Calculated properties

formula  symmetry  system  theory  remark  result  experimental value
tetragonal Ge₅As₃  P4/mmm  P4/mmm order with 42% unlike pairs  LDA+SOC  doubtful  density of states N(E) averaged over approximately E_F ± 0.2 eV 0.544 states/eV per atom  -
CdB2I8  P-3m1  -  vdW-DF  -  electron effective mass m* 0.71 mₑ  -
orthorhombic SnCa₂Sb  Amm2  -  LDA  -  density of states N(E) averaged over approximately E_F ± 0.2 eV 0.551 states/eV per atom; avg. Fermi velocity v_F 4.859 10⁵ m/s  -
rutile manganous fluoride  P4₂/mnm  -  PBEsol  -  transverse sound velocity v_t of the polycrystalline aggregate 2.616 km/s; Debye temperature from elastic wave velocities 374.7 K  transverse speed of sound 2.764 km/s (rutile, 293 K, Hill average of single-crystal constants, pulse ultrasonic), Debye temperature 367 K (rutile, from elastic constants)
GeSi7  Pmm2  +3% shear strain between [100] and [010]  GFN1-xTB (tight binding)  doubtful: the gap is so narrow that the bands may be inverted  electron effective mass m* 0.35 mₑ  -
trigonal MoHfN₂  P-3m1  -3% biaxial strain in the (0001) plane  PET-OMat-S (machine-learned potential)  -  volume per atom 10.6 Å³ per atom  -
rhombohedral Al₃InP₂As₂  R3m  -  PET-MAD-S 1.6 (machine-learned potential)  -  volume per atom 23.0 Å³ per atom  -
hexagonal tungsten monocarbide  P-6m2  -  LDA  -  volume per atom 10.1 Å³ per atom  volume 10.38 Å³/atom (diffraction)
spinel Ti₂LiO₄  -  -  RPBE  -  density of states N(E) averaged over approximately E_F ± 0.4 eV 0.368 states/eV per atom  -
cubic Ga₄PN₃  P-43m  at 15 GPa  PBE  -  a-axis lattice constant 4.658 Å; density 5.781 g/cc; average distance from each atom to its closest neighbor 1.995 Å; shortest center-to-vertex distance in the P coordination polyhedron 2.180 Å; largest P–ligand distance in the first coordination shell 2.180 Å; volumetric strain -8.776 %  -
orthorhombic ordered W₀.₆Mo₀.₄  Fmmm  +1% biaxial strain in the (001) plane  PBE  -  volume per atom 16.2 Å³ per atom  -
tetragonal Hg₃Cu₂Pt₃  P4mm  +1% biaxial strain in the (001) plane  PBEsol  -  theoretical bandgap energy 0.00 eV  -
orthorhombic NiPdPtSi  Pmc2₁  -  PBE  doubtful: it includes the strain energy of another functional's geometry  formation energy per atom -0.33 eV per atom  -
orthorhombic SnHfO₄  Cmmm  -  PBE0@PBE  -  theoretical min. direct gap 4.649 eV  -
triclinic Sn₂Si₇C  P1  -  SevenNet-l3i5 (machine-learned potential)  doubtful: it relaxed to a cell whose proportions differ from the given one's by over 8%; without LO-TO splitting  highest optical phonon frequency at Γ 645 cm^-1  -
trigonal ZnCdMgO₃  P3m1  -0.75% uniaxial strain along [1-100]  PBE0  -  theoretical bandgap energy 3.21 eV  -
YSc2In2N5  Imm2  +2% biaxial strain in the (001) plane  r2SCAN  -  a-axis lattice constant 3.351 Å; lattice constant b 4.774 Å; c lattice constant 16.18 Å; density 6.139 g/cc; average distance from each atom to its closest neighbor 2.300 Å; shortest center-to-vertex distance in the Sc coordination polyhedron 2.277 Å  -
rhombohedral BiSr₃NaO₆  R-3c  +2.4% uniaxial strain along [1-100], other dimensions held  PBE0@PBE  -  theoretical bandgap energy 3.89 eV  -
rhombohedral Ta₂Li₂O₃Te₃  R3  -  MACE-MPA-0 (machine-learned potential)  without LO-TO splitting  highest optical phonon frequency at Γ 557 cm^-1  -
monoclinic Ge₂SiN₄  Pm  +3% biaxial strain in the (001) plane  SevenNet-l3i5+D3(BJ) (machine-learned potential)  -  energy relative to the unstrained structure 21.34 meV atom⁻¹; average in-plane normal stress (+ tensile, − compressive) 9.460 GPa  -
monoclinic Fe₃Mn  C2/m  -  PBE  -  volume per atom 10.9 Å³ per atom  -
trigonal Mo₃WS₇Se  P3m1  -1% biaxial strain in the (0001) plane  PBE+D3(BJ)  -  volume per atom 17.3 Å³ per atom  -
orthorhombic GaAuH₄  Cmmm  -  revPBE  -  density of states N(E) averaged over approximately E_F ± 0.2 eV 0.008 states/eV per atom  -
triclinic CuWO₄ (cupric tungstate)  P-1  -0.5% uniaxial strain along [010]  MACE-MPA-0 (machine-learned potential)  -  energy relative to the unstrained structure 0.124 meV atom⁻¹; applied uniaxial stress (σ > 0 for tension) -0.671 GPa  -
orthorhombic MoW₄Nb₃  Cmm2  -  PET-OMat-S (machine-learned potential)  -  formation energy per atom -0.02 eV per atom  -
rhombohedral Ni₈GdMg₃  R3m  -  PBE+U  -  formation energy per atom -0.28 eV per atom  -
tetragonal Fe₃Pt₃CoMn  P-4m2  -  PBE  -  formation energy per atom -0.16 eV per atom  -
trigonal ReSnSe₄  P3m1  -  rev-vdW-DF2  -  volume per atom 23.5 Å³ per atom  -
trigonal Al₂Ga₄P₃As₃  P3m1  -  SevenNet-l3i5 (machine-learned potential)  -  lowest zone-centre optic mode frequency (negative when imaginary) 37.72 cm^-1  -
rock-salt tin antimonide  Fm-3m  +2% uniaxial strain along [111]  MACE-MPA-0 (machine-learned potential)  -  volume per atom 29.5 Å³ per atom  unstrained SnSb (Fm-3m): volume 28.79 Å³/atom (diffraction)
tetragonal InNiAuMn  P4₂/mmc  -  PBEsol  -  magnetic moment 0.97 μB per atom  -
LaPb2TaO6  R-3  R-3 order with 64% unlike pairs  PBEsol  -  formation energy per atom -2.32 eV per atom  -